First-principles data

With DFT (PBEsol), we obtain for the $\mathrm{Sn_{In}}$ defect (site 1 of 2) in In$_{2}$AlGaS$_{6}$ (space group R3) (1/6 substitution) a substitution energy E$_{sub}$ of 0.86 eV.
Calculations on the $\mathrm{V_{Ge}}^{0}$ defect in ordered Si$_{0.5}$Ge$_{0.5}$ (space group R-3m) (cell size N$_{atoms}$ = 52) with DFT (PBE) (remark: doubtful) yield a total spin moment per cell of 0.250 Bohr magnetons and a maximum local spin moment of 0.021 Bohr magnetons.
Calculations on the $\mathrm{O_{N}}$ defect (site 2 of 4) in ordered Ga$_{0.25}$Al$_{0.75}$N (space group Pm) (1/16 substitution) with DFT (PBEsol) (remark: doubtful: the moment doesn't fit the electron count, so bands are partly filled on this k-mesh) yield a total spin moment per cell of 0.531 Bohr magnetons and a maximum local spin moment of 0.060 Bohr magnetons.
With DFT-LDA, we obtain for GaAl$_{3}$As$_{3}$Sb (space group Cm) a lowest zone-center optical phonon frequency (negative if imaginary) of 54.16 cm⁻¹.
Experimentally, PdSi (Pnma) has a volume of 14.51 Å³/atom (diffraction). Calculations on MnP-type PdSi (space group Pnma) with SevenNet-l3i5 (machine-learned potential) yield an atomic volume of 15.1 Å³/atom.
Calculations on the (010) face of WMoC (space group Pna2$_{1}$) (12.2 Å slab) with optB88-vdW yield a WF of 4.38 eV.
With HSE06@PBE, we obtain for a sheet of 1T-SnSe2 (space group P-3m1) (5 layers) an IP of 6.24 eV.
Calculations on the $\mathrm{Si_{P}}$ defect (site 7 of 8) in ordered Ta$_{0.5}$Nb$_{0.5}$P (space group Cm) (6.25% Si doping) with DFT (PBE) yield an average DOS within approximately ±0.4 eV of the Fermi level of 0.264 states/eV per atom.
Calculations on the (110) face of beta-beryllium monoxide (8.2 Å slab) with r2SCAN meta-GGA yield a mean distance to the closest neighbouring atom of 1.518 Å, a vertical distance between the film's topmost and bottommost nuclei of 7.379 Å and a shortest nearest-neighbor distance of 1.425 Å.
With LDA+U, we obtain for a two-dimensional crystal of NiTiO$_{2}$Br$_{2}$ (space group Pmm2) (layer number N = 1) a maximum local spin moment of 1.610 Bohr magnetons.
Calculations on Cd$_{9}$Zn$_{2}$HgS$_{12}$ (space group Cm) with r2SCAN+D4 yield an electron effective mass m* of 0.16 m0.
Calculations on the $\mathrm{V_{In}}^{0}$ defect in Ag$_{6}$InSn (space group P4/mmm) (cell size N$_{atoms}$ = 32) with r2SCAN meta-GGA yield a mean outward displacement of first-shell atoms from the defect site of -0.043 Å and a max. displacement of host atoms of 0.133 Å.
Calculations on ordered Ga$_{0.5}$Al$_{0.5}$N (space group Cm) with PBE+D3(BJ) yield a theoretical band gap of 2.75 eV.
With DFT (PBE), we obtain for the (100) surface of NbMo (space group Cmmm) (8.1 Å film) a WF of 3.76 eV.
In experiments on bulk SiO2 (P42/mnm), the optical gap is 8.75 eV (single crystal, 290 K, optical absorption threshold). With r2SCAN meta-GGA, we obtain for the (110) face of stishovite (silicon(IV) oxide) (space group P4$_{2}$/mnm) (11.9 Å slab) a theoretical direct gap E$_{g}$,dir of 4.799 eV.
With r2SCAN meta-GGA, we obtain for a sheet of W3SeS5 a mean distance to the closest neighbouring atom of 2.423 Å, a thickness between the outermost atoms of 3.280 Å, a unit-cell edge length a of 5.548 Å, a mean bond length at the S site for 3-fold coordination of 2.410 Å and a mean bond length at the Se site for 3-fold coordination of 2.537 Å.